DFT results

Formula & Symmetry & Case & Functional & Cell volume per atom [Å3/atom] & measured \\
\hline
La$_3$Mg$_3$Ni$_2$Au & Pnma, no. 62 & - & r²SCAN & 23 & - \\
HgInAsTe & R3m, no. 160 & - & PBE & 33 & - \\
CsRh$_2$Si$_2$ & I4/mmm, no. 139 & without spin polarization & PBE & 25 & - \\
Bi$_2$Hg$_5$Si$_4$F$_{36}$ & P-3m1, no. 164 & - & HSE06+D3 & 14 & - \\
Ba$_2$ThC$_6$ & C2/m, no. 12 & - & r2SCAN+rVV10 & 19 & - \\
CoIrCl$_6$ & C2/c, no. 15 & - & r2SCAN+rVV10 & 21 & - \\
CaCoAlO$_4$ & P2$_1$/m, no. 11 & - & r²SCAN & 11 & - \\
Zr5Te4 & I4/m & - & r2SCAN+rVV10 & 25 & volume 24.74 Å³/atom (293 K, diffraction) \\
MgSnI$_4$ & P-3m1, no. 164 & - & r2SCAN+rVV10 & 37 & - \\
UAsSe & P4/nmm, no. 129 & - & r²SCAN & 23 & volume 22.11 Å³/atom (diffraction) \\
Gd$_5$Pd$_2$Bi & I4/mcm, no. 140 & - & r²SCAN & 27 & - \\
PbHg$_2$F$_6$ & Immm, no. 71 & - & r²SCAN & 15 & - \\